First-principles data

When Ba2LuAuO4 in P4/mmm is calculated with r²SCAN, the theoretical Eg is 1.8 eV.

We ran r2SCAN+rVV10 on YBi3S6 in P2_1/m and found that its theoretical density is 6.02 g cm⁻³, its energy relative to the most stable decomposition products is 19 meV atom⁻¹ and its E_coh per atom is 3.97 eV per atom.

We ran r2SCAN+rVV10 on ordered GeTe0.5S0.5 in R3m and found that its magnetization M is 0.0 Bohr magnetons per atom.

When CdGaSbS in Pmn2_1 is calculated with r2SCAN+rVV10, the bulk modulus K is 58 GPa.

We ran r2SCAN, from the Fermi surface on LiIr4Al3 in Im-3m and found that its ⟨ħω_p⟩ is 6.73 eV.

When Ca2Mn2Ni15 in R-3m is calculated with r²SCAN, the formation energy E_f of the most favorable swap defect between two different elements is -0.06 eV.

When Bi3Sb in R3m is calculated with r2SCAN+rVV10, the theoretical density is 9.06 g cm⁻³, the energy relative to the most stable decomposition products is 9 meV atom⁻¹, the E_coh per atom is 2.61 eV per atom and the electronic DOS g(EF) is 0.06 per eV per atom.

When alpha-ThSi2-type lanthanum disilicide in I4_1/amd is calculated with r²SCAN, the G-modulus is 42 GPa and the elastic modulus is 107 GPa.

When LiSn15Te16 in Im-3m (spin-unpolarized) is calculated with r2SCAN+rVV10, the average volume per atom is 31 Å^3/atom.

We ran r²SCAN on ZnMnCr4S8 in F-43m and found that its G-modulus is 42 GPa and its elastic modulus is 109 GPa.

We ran r2SCAN+rVV10 on Ca2CdBi2 in Cmc2_1 and found that its bulk modulus K is 36 GPa.

When anti-Ruddlesden–Popper Ca4As2O in I4/mmm is calculated with r2SCAN+rVV10, the magnetization M is 0.0 Bohr magnetons per atom.

When Ti5Si3C in P6_3/mcm is calculated with GGA-PBEsol, the magnetization M is 0.0 Bohr magnetons per atom.

We ran r2SCANh on Ca23MgSn4O32 in Cmmm and found that its magnetization M is 0.0 Bohr magnetons per atom.

When GdTaO4 in P2/c is calculated with r2SCAN+rVV10, the theoretical density is 8.91 g cm⁻³, the energy relative to the most stable decomposition products is -69 meV atom⁻¹ and the E_coh per atom is 7.57 eV per atom.

When Mg5Ag3 in I4/mcm is calculated with r²SCAN, the average volume per atom is 19 Å^3/atom.

We ran r²SCAN on Cu4Sn in I4/m and found that its G-modulus is 38 GPa and its elastic modulus is 103 GPa.

We ran r²SCAN on Cu7MgSb8F48 in Fm-3m and found that its theoretical density is 3.75 g cm⁻³, its energy relative to the most stable decomposition products is 70 meV atom⁻¹, its E_coh per atom is 3.69 eV per atom and its electronic DOS g(EF) is 0.05 per eV per atom.

We ran DD-RSH-CAM on CaZnSe2 in Pmn2_1 and found that its theoretical DD-RSH-CAM band gap is 3.03 eV.

When KGd(CO3)2 in Pmc21 is calculated with an estimate of Ce³⁺'s light (PBEsol ΔSCF and a learned potential's force constants), the Ce(III) luminescence Stokes shift (est.) is 0.26 eV and the estimated spectral width of each of the two luminescence bands of trivalent cerium at 300 K is 218 meV.

When Y-site Ni (NiY) in Y3BiO6 in R-3 is calculated with r2SCAN, against HSE06's band edges, the donor energy level below the bottom of the conduction band is 2.99 eV, the acceptor CTL w.r.t. VBM is 0.85 eV and the distance of the deepest charge transition level from the closer band edge is 1.67 eV.

We ran r²SCAN on Ti3N2 in R-3c and found that its adsorption energy E_ads of H at the r2SCAN level is -1.20 eV.

We ran r²SCAN on NaTbO2 in I4_1/amd and found that its electron band mass is 0.43 m0.

We ran r2SCAN, against HSE06's band edges on S-site Si (SiS) in β-indium sulfide and found that its donor energy level below the bottom of the conduction band is 0.24 eV.